DFT results

SevenNet-0 (machine-learned potential) predicts that HgPb2Cl6 (I4/mmm) has a frequency of the lowest Γ-point optical mode (negative values denote imaginary frequencies) of -67.07 cm^-1.
DFT-PBEsol predicts that hcp Cd (-3% biaxial strain in the (10-10) plane) (remark: without LO-TO splitting) has a top zone-centre optical mode of 115 cm^-1.
DFT-PBEsol gives TaNb4N5 (Amm2) (+2.25% biaxial strain in the (001) plane) an average volume per atom of 11.0 A^3/atom.
DFT-PBE gives Al2LuLaO6 (Imm2) (remark: doubtful: it includes the strain energy of another functional's geometry) a ΔH_f of -3.26 eV per atom.
DFT-PBEsol gives GeZr2TiO8 (P-4m2) (on the lattice of HfZr2TiO8) a calculated minimum direct energy gap of 0.889 eV.
DFT-PBE predicts that a 2D slab of GaTe (+2.4% biaxial strain in its plane) has a mean distance to the closest neighbouring atom of 2.607 Å, a thickness between the outermost atoms of 4.939 Å, a minimum distance from Ga to its nearest neighbors of 2.481 Å and a maximum first-shell bond length around gallium of 2.732 Å.
DFT-PBEsol predicts that WMoN2 (P63/mmc) (+1.5% uniaxial strain along [0001]) has an average volume per atom of 10.0 A^3/atom.
DFT-PBEsol predicts that a 2D slab of Zn2PBr (+1.5% uniaxial strain along a shortest lattice vector, other dimensions held) has a mean distance to the closest neighbouring atom of 2.355 Å, a thickness between the outermost atoms of 3.606 Å, a minimum distance from P to its nearest neighbors of 2.250 Å and a maximum first-shell bond length around phosphorus of 2.305 Å.
PET-MAD-S 1.6 (machine-learned potential) gives In3ScY2N6 (C2) (+1.6% uniaxial strain along [001]) an average volume per atom of 13.2 A^3/atom.
WC gives ScYLa2O6 (P3m1) an effective mass of electrons of 1.60 m0.
DFT-PBEsol gives La2ScAlO6 (P4/mbm) a calculated bandgap of 3.40 eV.
DFT (r2SCAN) predicts that stannite Cu2ZnGeSe4 (I-42m) (at 4 GPa) has a calculated minimum direct energy gap of 0.266 eV. When Cu2ZnGeSe4 (I-4) at ambient pressure is measured, the band gap is 1.38 eV (powder, diffuse reflectance).
rev-vdW-DF2 gives HfZr2S6 (P-3m1) (+0.75% shear strain between [1-100] and [11-20]) a calculated bandgap of 0.74 eV.
DFT-PBE gives beta-Sn (I4_1/amd) a DOS within ~0.2 eV of E_F of 0.469 states/eV per atom and an average band velocity magnitude at E_F of 12.86 10⁵ m/s.
AM05 predicts that ZrHfO4 (P-4m2) (at 12 GPa) (remark: without LO-TO splitting) has a top zone-centre optical mode of 703 cm^-1.
DFT-PBE gives TiGeSi (F222) an a-axis lattice constant of 4.935 Å, a b of 8.471 Å, a unit cell dimension c of 8.700 Å, a theoretical density of 5.428 g/cm3, a mean distance to the closest neighbouring atom of 2.596 Å and a minimum distance from Ti to its nearest neighbors of 2.599 Å.